First-principles data

When MoTiSiC3 in P3m1 is calculated with LDA (VWN), the D(E) averaged from about 0.2 eV below to about 0.2 eV above EF is 0.455 states/eV per atom.
We ran DFT-r2SCAN on the potassium lithium scandium bromide K2LiScBr6 in I4/m and found that its lattice parameter a is 7.349 angstrom, its c-axis lattice parameter is 10.96 angstrom, its crystal density is 3.419 g/cm3 and its mean NN distance is 2.803 angstrom.
When SbGa3N2P2 in P3m1 is calculated with DFT-PBEsol, the E_f is 0.0 eV atom⁻¹.
We ran DFT-HSE06 on the scandium iron aluminum silicide Sc2FeAl4Si2 in I4/mmm and found that its second-order elastic constant C33 is 212.1 GPa, its second-order elastic constant C44 is 58.68 GPa, its Poisson's ratio (Voigt–Reuss–Hill average) is 0.252, its longitudinal sound velocity vl (polycrystalline) is 7.441 km/s, its transverse elastic wave velocity in the polycrystal is 4.287 km/s and its elastic Debye temperature θD is 557.4 K.
We ran r²SCAN+SOC on intermetallic NbMoPt6 in P4/mmm and found that its net magnetization is 0.4 μB/atom.
When RuGaC in P21/m is calculated with BLYP, the computed band gap is 0.0 eV.
We ran WC on the strontium nickel oxide SrNi2O3 in Cmmm and found that its computed band gap is 0.0 eV.
We ran HSE06+D3(BJ) on Te2BiAsCl2 in Cm and found that its computed band gap is 1.4 eV.
We ran DFT-HSE06 on Al2Ga4SbPAs4 in Cm and found that its computed min. direct gap is 1.384 eV and its hole effective mass mh* harmonically averaged over directions is 0.196 m0.
When the magnesium hafnium oxide MgHfO3 in P4mm is calculated with DFT-r2SCAN, the average volume per atom is 14 A^3/atom.
When intermetallic Ti2AuAl in I4/mmm (constrained to the Hf2AuAl lattice) is calculated with SCAN+rVV10, the D(E) averaged from about 0.2 eV below to about 0.2 eV above EF is 0.609 states/eV per atom, the average band velocity magnitude at EF is 4.459 10⁵ m/s, the spin polarisation in the vicinity of the Fermi level is 26.22 % and the maximum site-projected spin moment is 0.749 μB.
When the hafnium gallium boride HfGaB4 in Immm is calculated with DFT-r2SCAN, the E_f is -0.3 eV atom⁻¹.
We ran GLLB-SC on Ag2PbSiO4 in I-4 (under an applied pressure of 16 GPa) and found that its computed band gap is 2.9 eV.
As measured, unstrained AgInTe2 (I-42d) has a band gap of 0.95 eV (photoconductivity). We ran DFT-r2SCAN on AgInTe2 in I-42d (+1% biaxial strain in the (100) plane, other dimensions held) and found that its computed band gap is 0.5 eV.
We ran r²SCAN+D3(BJ) on W2VS5Te in P3m1 and found that its crystal density is 6.908 g/cm3, its mean NN distance is 2.428 angstrom, its lattice parameter a is 3.231 angstrom, its c-axis lattice parameter is 18.79 angstrom and its avg. NN distance at the V site (6 neighbors) is 2.369 angstrom.
When the yttrium iron oxide Y2FeO4 in I4/mmm is calculated with DFT-r2SCAN, the D(E) averaged from about 0.2 eV below to about 0.2 eV above EF is 0.240 states/eV per atom, the spin polarisation in the vicinity of the Fermi level is -53.04 % and the maximum site-projected spin moment is 3.087 μB.